Calculated properties

NiIrCa₂O₆ [I4/m, tetragonal] by DFT-HSE06 (remark: doubtful: the run may have ended in a false, metastable or unconverged electronic or spin state) => calculated energy band gap 0.5 eV
In5AlN6 [P31m] by DFT-HSE06 => calculated energy band gap 1.3 eV
Ba2SiO4 [I4/mmm] by DFT-HSE06 => calculated energy band gap 4.6 eV
ordered In₀.₈Ga₀.₂N [Imm2, orthorhombic] by r²SCAN+D3(BJ) (remark: doubtful: the gap is so narrow that the bands may be crossed or inverted) => calculated energy band gap 0.1 eV [experimental value: In0.8Ga0.2N (alloy, P63mc): band gap 0.98 eV (film, 10 K, photoluminescence)]
NbNaF₆ [Fm3̄m, cubic] by DFT-HSE06 => calculated energy band gap 7.7 eV
MgAu3 [I4/mmm], on the lattice of TiAu3 by DFT-HSE06 => calculated energy band gap 0.0 eV
Sr2AuO2Cl [R-3m] by vdW-DF2 => calculated energy band gap 2.7 eV
HfMgO₃ [R3̄, rhombohedral] by DFT-HSE06 => calculated energy band gap 6.7 eV
AgAuZrHf [P4mm, tetragonal] by r²SCAN+SOC => calculated energy band gap 0.0 eV
ScBiAs2O8 [Pnc2] by GW (G0W0@r²SCAN) => calculated energy band gap 5.4 eV
Al₄InN₂P₃ [R3m, rhombohedral] by PBEsol+D3(BJ) => calculated energy band gap 0.0 eV
ordered K₀.₅Rb₁.₅PtH₂ [P4̄m2, tetragonal] by DD-r²SCANH => calculated energy band gap 4.0 eV
dolomite-type MgSrC₂O₆, ε_biax = -2% in the (0001) plane by TASK => calculated energy band gap 6.6 eV
tetragonal WO3 [P4/ncc], +3% uniaxial strain along [110], other dimensions held by DFT-HSE06 (remark: doubtful) => calculated energy band gap 1.7 eV [experimental value: unstrained WO3 (monoclinic, P21/c): band gap 2.8 eV]
HgSiF₆ [R3̄, rhombohedral], lattice parameters set to HgGeF₆ values by DFT-HSE06 => calculated energy band gap 5.3 eV
Ta₂BaP₂ [I4/mmm, tetragonal] by SOGGA11 => calculated energy band gap 0.0 eV
ordered Ti₂BiSb₂.₅As₀.₅ [Amm2, orthorhombic], ε_biax = -1.2% in the (010) plane by MS0 => calculated energy band gap 0.0 eV
Ta4Mo3Pt [Pmmm] by DFT-HSE06 => calculated energy band gap 0.0 eV
Cu₂NaPSe₂S₂ [Fmm2, orthorhombic] by DFT-HSE06 => calculated energy band gap 2.5 eV
MoHfZr [P3m1, trigonal] by DFT-PBEsol => calculated energy band gap 0.0 eV
AlBNAs [Amm2] by HSE06+D3(BJ) => calculated energy band gap 2.2 eV
AcNaSbH [P6̄m2, hexagonal] by DFT-HSE06 => calculated energy band gap 1.1 eV
PtRb₂S₂ [Immm, orthorhombic] by DD-RSH-CAM => calculated energy band gap 3.2 eV
PtSnHfSe₆ [R3, rhombohedral], at 3 gigapascals by DFT-PBEsol => calculated energy band gap 0.3 eV